Simulation summary

| compound | space group | functional | V/N [Å^3/atom] | experiment |
|---|---|---|---|---|
| tetragonal Sr2CaCd | P-4m2 | DFT (r2SCAN) | 41 | - |
| MgZrF6 | Fm-3m | r2SCAN+rVV10 | 16 | - |
| trigonal Ag3Co(CN)6 | P-31m | DFT (r2SCAN) | 18 | - |
| rhombohedral HgSe | R-3 | r2SCAN+rVV10 | 33 | HgSe (F-43m): volume = 27.98 Å³/atom (diffraction) |
| cubic ZrPdAuZn | F-43m | DFT-PBE | 17 | - |
| trigonal Bi7Se9Br3 | P3 | r2SCAN+rVV10 | 31 | - |
| Ca2MnSbO6 | P21/c | DFT (r2SCAN) | 12 | - |
| triclinic Ni9O10 | P-1 | r2SCAN+U | 9 | - |
| monoclinic V3Tc2F15 | Cm | r2SCAN+U | 15 | - |
| monoclinic ScHfTaO6 | Cc | DFT-PBE | 14 | - |
| orthorhombic CeIrAl | Pnma | DFT (r2SCAN) | 20 | - |
| NaZn4AsP2 | R-3m | r2SCANh | 19 | - |
| tetragonal MnSe | P4/nmm | DFT-PBE | 22 | MnSe (P63mc): volume = 24.70 Å³/atom (diffraction) |
| tetragonal Na2Sr2MnTe4 | P42/mmc | DFT (r2SCAN) | 33 | - |
| Ruddlesden-Popper Sr3Mo2O7 | I4/mmm | DFT (r2SCAN) | 14 | - |
| cubic Rb2WCl6 | Fm-3m | DFT-PBE | 30 | volume = 27.42 Å³/atom (293 K, diffraction) |
| monoclinic H3PO2 | P21 | r2SCAN+D4 | 10 | - |
| U2AsP | P63/mmc | DFT (r2SCAN) | 25 | - |
| triclinic Ag3Co2F7 | P1 | r2SCAN+U | 13 | - |
| Cs2As4O7 | C2 | DFT (r2SCAN) | 23 | - |
| cubic perovskite CsCaI3 | - | r2SCAN+rVV10 | 46 | - |
| hexagonal ThOF2 | P63/mmc | hybrid DFT (HSE06) | 13 | - |
| monoclinic CaPb2UO6 | P21/c | r2SCAN+rVV10 | 15 | - |
| tetragonal LiPt2Zn | I4/mmm | r2SCAN+rVV10 | 13 | - |